With rSCAN, we obtain for Al2BAs3 [I-4m2, No. 119] (4 GPa) a volume of 19 Å³ per atom.
Calculations on CdGa2S4 [P-42m] with hybrid DFT (HSE06) yield a bulk modulus of 54 GPa.
Calculations on GaBP2 [P3m1] (+1% uniaxial strain along [1-100]) with DFT (PBEsol) (remark: without LO-TO splitting) yield a top optical phonon of 706 cm⁻¹.
Calculations on AgCu2AsTe4 [I-42m] with DFT (r2SCAN) yield an energy of formation of -0.1 eV per atom.
With DFT (PBEsol), we obtain for CuPtSr2P2 [Amm2, No. 38] a highest zone-centre vibration of the computed cell of 343.1 cm⁻¹.
Calculations on MoSSe [Cm] (+0.75% biaxial strain in the (100) plane) with HSE06+D3(BJ) yield a volume of 18 Å³ per atom.
Calculations on MoTiZr [P3m1, No. 156] with PET-OMAD-S (machine-learned potential) yield a bulk modulus of 128 GPa.
Calculations on HfTe2 [P6_3mc, No. 186] with r²SCAN+rVV10 yield a volume of 31 Å³ per atom.
Calculations on Ti2ZrMoC4 [Pmmm] with PET-OMat-S (machine-learned potential) yield a volume of 11 Å³ per atom.
Calculations on AlCu4Sc [F-43m, No. 216] with DFT (r2SCAN) yield a volume of 14 Å³ per atom.
With WC, we obtain for CdSnBi2 [I-42d] a theoretical band gap of 0.0 eV.
Calculations on CuInNO [Pmc21] with r²SCAN+rVV10 yield a density of states within about 0.2 eV of the Fermi level of 0.533 states/eV per atom.
With PET-OMAD-S (machine-learned potential), we obtain for PdY3Ba [Pm-3m, No. 221] a volume of 34 Å³ per atom.
Calculations on Bi2Mn2Ba [I4/mmm, No. 139] (0.5 GPa) with DFT (PBEsol) yield a density of states within about 0.2 eV of the Fermi level of 0.133 states/eV per atom and a largest spin moment on one atom of 3.801 μB. When Bi2Mn2Ba (ThCr2Si2-type, I4/mmm) at ambient pressure is measured, the ordered moment is 3.83 μB (single crystal, for Mn, 4 K, single-crystal neutron diffraction).
Calculations on ilmenite-type SnCaO3 with DFT (LDA) (remark: doubtful: it includes the strain energy of another functional's geometry) yield an energy of formation of -2.7 eV per atom.
Calculations on PtS [P42/m] (-0.75% biaxial strain in the (001) plane) with SevenNet-l3i5 (machine-learned potential) (remark: without LO-TO splitting) yield a top optical phonon of 409 cm⁻¹.
Calculations on Nb5Cu [Cmmm, No. 65] with DFT (PBEsol) (remark: without LO-TO splitting) yield a top optical phonon of 222 cm⁻¹.
Calculations on TiPtS4 [P-3m1] (on the lattice of TiPtSe4) with r²SCAN+D3(BJ) (remark: without LO-TO splitting) yield a top optical phonon of 326 cm⁻¹.
Calculations on Ga2Pd2ScLa [P-3m1, No. 164] with DFT (PBEsol) yield a lowest optical phonon at the zone centre (negative if imaginary) of 76.89 cm⁻¹, a resistivity from phonons at 300 K (in the basal plane) of 44.25 μΩ cm, a resistivity from phonons at 300 K (along c) of 43.20 μΩ cm, an electron-phonon coupling constant λ of 0.555 and an electrons' mean free path at 300 K of 4.175 nm.
Calculations on Zn4Mg3O7 [R3m, No. 160] with r²SCAN+D3(BJ)-ATM (remark: doubtful: it includes the strain energy of another functional's geometry) yield an energy of formation of -2.2 eV per atom.
Calculations on GeP2 [Pa-3, No. 205] with SCAN yield a density of states within about 0.4 eV of the Fermi level of 0.238 states/eV per atom.
With DFT (PBEsol), we obtain for KGaPH [P3m1] an energy of formation of -0.4 eV per atom.
Calculations on Cd6Te5Se [Cm, No. 8] (ε_biax = +2.25% in the (010) plane) with MACE-MPA-0 (machine-learned potential) (remark: without LO-TO splitting) yield a top optical phonon of 153 cm⁻¹.
With DFT (LDA), we obtain for Heusler Ru2MnGa [Fm-3m] (remark: not the ground state) a net moment of 0.5 μB per atom.
Calculations on MgZn4SSe4 [I-4m2] with DFT (PBEsol) yield a volume of 22 Å³ per atom.
With HISS, we obtain for In2Al2PBi3 [R3m, No. 160] a theoretical band gap of 0.0 eV.
With DFT (LDA), we obtain for Nb2BaO6 [C2/m, No. 12] an energy of formation of -3.1 eV per atom.
With DFT (r2SCAN), we obtain for Cu2HfP2 [P-3m1] a density of states within about 0.2 eV of the Fermi level of 0.106 states/eV per atom.
Calculations on HgW3 [Pm-3n, No. 223] with hybrid DFT (HSE06) yield a volume of 16 Å³ per atom.
With DFT (r2SCAN), we obtain for Pb2AcAgSe4 [I4/mmm, No. 139] a mean electron mass of 0.16 electron masses.
Calculations on InGaBAlAs4 [Pm] (on the lattice of InGaBAlP4) with PET-OMAD-S (machine-learned potential) yield a lowest optical phonon at the zone centre (negative if imaginary) of -39.37 cm⁻¹.
With DFT (r2SCAN), we obtain for HgRbKTe [F-43m, No. 216] a mean electron mass of 0.39 electron masses.